AgInSn in P3m1, (11-20) surface, 6.8 Å film; GGA-PBEsol; calculated VBM–CBM gap 0.0 eV
ZrHf2S6 in C2/m, two-dimensional structure, 2 layers thick; PBE0@PBE; ionization energy 7.2 eV
ReMoS2Se2 in P2_1/m, two-dimensional structure, 1 monolayer; PBE+D3(BJ); cleavage energy 0.6 J/m^2
NbNiAl2 in I-4m2; GGA-PBEsol; lattice parameter a 3.775 Å; unit-cell parameter c 8.089 Å
simple cubic Ge; GGA-PBE; bulk modulus B0 69 GPa; vs experimental value: Ge (diamond structure, Fd-3m): bulk modulus 74.9 GPa (295 K)
pseudocubic In2CdSe4, neutral interstitial O, supercell size: 28 atoms, reference: pure elements; MACE-MPA-0 (machine-learned potential); formation energy E_f -0.5 eV
CrLi2O4 in Cmcm; PBE0; calculated VBM–CBM gap 4.5 eV
tetragonal CsHF2 in I4/mcm, neutral Cs vacancy, 32-atom cell; GGA-PBE; net spin magnetization integrated over the cell 1 Bohr magnetons; largest local magnetic moment (spin contribution) 0.050 Bohr magnetons
SrBa2Si6 in C2/m, (010) facet, 4.0 Å slab; GGA-PBEsol; calculated VBM–CBM gap 0.0 eV
In2Si2O7 in C2/m, N-on-O substitution (site 2 of 3), 14.3% N doping; GGA-PBEsol; lattice parameter a 6.670 Å; b lattice parameter 8.725 Å; unit-cell parameter c 4.800 Å; avg. dopant–NN distance (2 neighbors) 1.677 Å; relative variation of the volume per atom 1.820 %
CdMgCl4 in C2/m, two-dimensional structure, 2 layers thick; LDA; calculated VBM–CBM gap 3.8 eV
Sn2Ge3Si3 in P3m1, In-on-Sn substitution (next to 1 Ge and 3 Si), 25% In doping; GGA-PBEsol (remark: doubtful); net spin magnetization integrated over the cell 0.126 Bohr magnetons; largest local magnetic moment (spin contribution) 0.022 Bohr magnetons
Cd3Mg3Se5S in P31m; LAK; calculated VBM–CBM gap 2.1 eV
SnHf2Te6 in P-3m1, Bi-on-Sn substitution, substitution level 1/4; optB88-vdW (remark: doubtful: it includes the strain energy of another functional's geometry); substitutional energy 0.3 eV
Al6P4SbAs in Cm; PET-MAD-S 1.6 (machine-learned potential); enthalpy of formation -0.6 eV/atom
GeSi3 in P1, As-on-Ge substitution (site 1 of 3), substitution level 1/6; GGA-PBEsol; calculated largest Eg near the Fermi energy 0.326 eV; calculated ε(lowest unoccupied) − ε(highest occupied) 0.000 eV
Ga2InN3 in Imm2, (010) facet, 20.0 Å slab; GGA-PBEsol; electron affinity (EA) 5.2 eV
TiZrSi2 in Pmn2_1, (010) facet, 20.3 Å slab; PET-OMat-S (machine-learned potential); surface energy σ 2.2 J/m^2
GaInO3 in R-3, (0001) facet, 14.1 Å slab; GGA-PBEsol; electron affinity (EA) 4.5 eV
NiPtLaSi2 in I4mm, (100) facet, 6.3 Å slab; GGA-PBEsol; average distance from each atom to its closest neighbor 2.471 Å; extent of the slab's atomic coordinates along the surface normal 4.214 Å; min. internuclear distance 2.229 Å
SnGeSb4Te8 in P2/m, two-dimensional structure, 1 monolayer; r²SCAN; electron affinity (EA) 4.1 eV
MgCaSi in F-43m; GGA-PBE; Debye temperature derived from elastic moduli 430.1 K
2H-WS2 in P63/mmc, sheet, 4 layers; LDA; ionization energy 5.2 eV; vs experimental value: WS2 (R3m): ionisation energy 5.74 eV (film, 1 layer)
HfSi5N8 in I-4, neutral N self-interstitial, 28-atom supercell; LDA; net spin magnetization integrated over the cell 1 Bohr magnetons; largest local magnetic moment (spin contribution) 0.140 Bohr magnetons